SnZrS3Se (P3m1, No. 156), +0.75% strain applied along the [1-100] axis by PBE+D3(BJ) => a 3.698 Å, length of lattice vector c 11.61 Å, ρ 4.671 g/cm³, mean distance to the closest neighbouring atom 2.591 Å, d_min(S–first shell) 2.551 Å, longest S bond length in the first coordination shell 2.596 Å
ordered PbS0.2Te0.8 (I4/mmm, No. 139), pressure: 3 GPa by PBEsol => a 4.410 Å, length of lattice vector c 31.07 Å, ρ 8.675 g/cm³, mean distance to the closest neighbouring atom 3.049 Å, d_min(Pb–first shell) 2.878 Å, longest Pb bond length in the first coordination shell 3.219 Å
AlGa2As2Sb (P3m1, No. 156) by r²SCAN => a 4.121 Å, length of lattice vector c 10.12 Å, ρ 4.888 g/cm³, mean distance to the closest neighbouring atom 2.485 Å, d_min(Ga–first shell) 2.447 Å, longest Ga bond length in the first coordination shell 2.578 Å
ordered TiSi0.5Ge1.5 (C2, No. 5) by r²SCAN => a 4.977 Å, unit-cell parameter b 8.526 Å, length of lattice vector c 5.006 Å, ρ 6.154 g/cm³, mean distance to the closest neighbouring atom 2.598 Å, conventional unit-cell parameter β 119.8 degrees
C54 TiSi2 (Fddd, No. 70), pressure: 12 GPa by PBEsol => a 4.646 Å, unit-cell parameter b 7.956 Å, length of lattice vector c 8.356 Å, ρ 4.474 g/cm³, mean distance to the closest neighbouring atom 2.475 Å, d_min(Si–first shell) 2.469 Å; vs observed: TiSi2 (Fddd): a = 4.8, b = 8.27, c = 8.55 Å (quoted from Rosenkranz and Frommeyer, on the paper's own axes); TiSi2 (Fddd) at ambient pressure: density 4.07 g/cm³
ordered Sn0.5Ge0.5O2 (R-3m, No. 166) by r²SCAN => a 5.929 Å, length of lattice vector c 29.03 Å, ρ 2.878 g/cm³, mean distance to the closest neighbouring atom 1.768 Å
Sn8AuPd (C222, No. 21), +1.6% strain applied along the [010] axis by PBEsol => a 6.430 Å, unit-cell parameter b 11.69 Å, length of lattice vector c 6.463 Å, ρ 8.563 g/cm³, mean distance to the closest neighbouring atom 2.797 Å, d_min(Au–first shell) 2.856 Å
Pt3Ni3Sn2 (P-4m2), -0.8% uniaxial strain along [110] by PBEsol => a 3.830 Å, length of lattice vector c 7.808 Å, ρ 14.48 g/cm³, mean distance to the closest neighbouring atom 2.684 Å, d_min(Ni–first shell) 2.673 Å, longest Ni bond length in the first coordination shell 2.770 Å
In2Cd3GeO8 (Cm, No. 8), -1% strain applied along the [100] axis by LDA => a 17.81 Å, unit-cell parameter b 3.363 Å, length of lattice vector c 6.173 Å, ρ 6.938 g/cm³, mean distance to the closest neighbouring atom 2.018 Å, d_min(O–first shell) 1.763 Å
Ni2PdPtSi2 (P3m1, No. 156) by LDA => a 3.853 Å, length of lattice vector c 5.970 Å, ρ 10.28 g/cm³, mean distance to the closest neighbouring atom 2.301 Å
B4 MgO by PBE => a 3.312 Å, length of lattice vector c 5.113 Å, ρ 2.756 g/cm³, mean distance to the closest neighbouring atom 1.990 Å; vs observed: MgO (periclase, Fm-3m): density 3583 kg/m³
ordered Si0.5Ge0.5 (P-3m1, No. 164), -3% strain applied along the [0001] axis by PBEsol => a 3.943 Å, length of lattice vector c 12.47 Å, ρ 3.984 g/cm³, mean distance to the closest neighbouring atom 2.367 Å, d_min(Ge–first shell) 2.384 Å, longest Ge bond length in the first coordination shell 2.416 Å
Ni3Co3P2As4 (Cm, No. 8), under biaxial strain of -0.8% in the (010) plane by PBEsol => a 18.20 Å, unit-cell parameter b 3.415 Å, length of lattice vector c 4.935 Å, ρ 7.735 g/cm³, mean distance to the closest neighbouring atom 2.235 Å, d_min(As–first shell) 2.249 Å
MoNbTe4 (P-6m2, No. 187), under biaxial strain of +3.6% in the (0001) plane by rev-vdW-DF2 => a 3.733 Å, length of lattice vector c 13.56 Å, ρ 7.095 g/cm³, mean distance to the closest neighbouring atom 2.794 Å, d_min(Nb–first shell) 2.815 Å, longest Nb bond length in the first coordination shell 2.815 Å
ordered W0.5Mo0.5N (Pmm2, No. 25), -1.5% strain applied along the [001] axis by PBE => a 2.880 Å, unit-cell parameter b 2.892 Å, length of lattice vector c 4.905 Å, ρ 12.51 g/cm³, mean distance to the closest neighbouring atom 2.175 Å, d_min(W–first shell) 2.154 Å
Ge2N2O (Imm2), -1.5% uniaxial strain along [010] by PBE => a 3.099 Å, unit-cell parameter b 9.189 Å, length of lattice vector c 4.963 Å, ρ 4.448 g/cm³, mean distance to the closest neighbouring atom 1.806 Å, d_min(Ge–first shell) 1.779 Å
Mn4N (P-43m) by PBEsol (remark: doubtful) => a 3.699 Å, ρ 7.670 g/cm³, mean distance to the closest neighbouring atom 1.786 Å; vs observed: Mn4N (Pm-3m): density 6.76 g/cm³ (X-ray)
SnGeSi2O8 (Pmmm, No. 47), +1.5% strain applied along the [010] axis by PBEsol => a 2.856 Å, unit-cell parameter b 6.292 Å, length of lattice vector c 6.308 Å, ρ 5.500 g/cm³, mean distance to the closest neighbouring atom 1.840 Å, d_min(Ge–first shell) 1.909 Å
rock-salt NaF (Fm-3m) by PBE => a 4.697 Å, ρ 2.692 g/cm³, mean distance to the closest neighbouring atom 2.348 Å; vs observed: a = 4.634 Å (powder, X-ray diffraction), density 2.8 g/cm³ (villiaumite, mineral specific gravity)
ordered Ta0.25Nb0.75N (Pm, No. 6), +0.5% strain applied along the [010] axis by PBE => a 5.643 Å, unit-cell parameter b 3.240 Å, length of lattice vector c 5.726 Å, ρ 8.180 g/cm³, mean distance to the closest neighbouring atom 2.053 Å
anti-La2O3-type Mg3Sb2, -0.8% strain applied along the [0001] axis by PBEsol => a 4.563 Å, length of lattice vector c 7.123 Å, ρ 4.091 g/cm³, mean distance to the closest neighbouring atom 2.876 Å, d_min(Sb–first shell) 2.826 Å, longest Sb bond length in the first coordination shell 3.077 Å; vs observed: unstrained Mg3Sb2 (trigonal, CaAl2Si2-type, P-3m1): a = 4.562, c = 7.229 Å (299.45 K, synchrotron powder XRD); unstrained Mg3Sb2 (α, P-3m1): density 4.088 g/cm³
SnPb2S3 (I4/mmm) by PBE => a 4.216 Å, length of lattice vector c 17.88 Å, ρ 6.577 g/cm³, mean distance to the closest neighbouring atom 2.942 Å, d_min(S–first shell) 2.921 Å, longest S bond length in the first coordination shell 3.054 Å
ordered Hf0.5Zr0.5O2 (Pc, No. 7), -1% strain applied along the [010] axis by PBE => a 5.121 Å, unit-cell parameter b 5.025 Å, length of lattice vector c 5.316 Å, ρ 8.101 g/cm³, mean distance to the closest neighbouring atom 2.070 Å, d_min(Zr–first shell) 2.028 Å
CdZn4Te5 (I-4m2), +1% uniaxial strain along [001] by LDA => a 4.283 Å, length of lattice vector c 30.85 Å, ρ 5.938 g/cm³, mean distance to the closest neighbouring atom 2.624 Å, d_min(Te–first shell) 2.606 Å, longest Te bond length in the first coordination shell 2.761 Å